Simulation summary

We ran PET-OMat-S (machine-learned potential) on Al2As3In4P3 (space group Pmm2) (ε_biax = -3% in the (001) plane) and found that its volume is 25.1 Å³ per atom. In experiments on unstrained BiSCl (Pnma), the volume is 25.79 Å³/atom (diffraction). We ran DFT (LDA) on demicheleite-(Cl) (BiSCl) (space group Pnma) (-1.5% biaxial strain in the (001) plane) and found that its volume is 23.5 Å³ per atom. We ran rev-vdW-DF2 on Ge2SbScTe5 (space group P3m1) and found that its volume is 29.1 Å³ per atom. Experiment gives La3O8Re (P21/m) a volume of 13.90 Å³/atom (diffraction). We ran PET-OMat-S+D3(BJ) (machine-learned potential) on La3O8Re (space group Cmcm) and found that its volume is 14.0 Å³ per atom. We ran DFT-PBEsol on PtTe4V (space group P-3m1) and found that its volume is 24.9 Å³ per atom. We ran PBE+D3(BJ) on BrClV (space group Cm) (under 1.5 GPa) and found that its volume is 21.1 Å³ per atom. When Nb3Sn (Pm-3n) is measured, the volume is 18.33 Å³/atom (diffraction). When Nb3Sn (space group Pm-3m) is calculated with DFT-r2SCAN, the volume is 18.7 Å³ per atom. When HfO6Pb2Sn (space group P4/mmm) is calculated with PET-OMat-S (machine-learned potential), the volume is 14.2 Å³ per atom. We ran DFT-PBEsol on NbS5Ta (space group I4mm) and found that its volume is 33.6 Å³ per atom. We ran DFT (LDA) on ordered PbS0.5Se0.5 (space group P4/mmm) and found that its volume is 25.8 Å³ per atom. Experiment gives MgO3Ti (R-3) at ambient pressure a volume of 10.26 Å³/atom (diffraction). We ran DFT-PBEsol on geikielite (MgO3Ti) (space group R-3) (under 2.5 GPa) and found that its volume is 10.1 Å³ per atom. When ordered Ta1.5Nb1.5Ge (space group R32) (+0.75% axial strain in the [0001] direction) is calculated with PET-OMAD-S (machine-learned potential), the volume is 16.7 Å³ per atom. We ran PET-OMat-S (machine-learned potential) on Co3Au3Sn2 (space group P-6m2) and found that its volume is 16.4 Å³ per atom. When CuAu-type In0.5Ga0.5P is calculated with DFT-PBEsol, the volume is 22.6 Å³ per atom. In the lab, O3Y2 (Ia-3) shows a volume of 14.89 Å³/atom (diffraction). When O3Y2 (space group P-4m2) is calculated with DFT-PBEsol, the volume is 15.3 Å³ per atom. In experiments on Co2Nb (Fd-3m) at ambient pressure, the volume is 12.95 Å³/atom (diffraction). We ran DFT-r2SCAN on C36 Laves phase Co2Nb (under 20 GPa) and found that its volume is 11.6 Å³ per atom.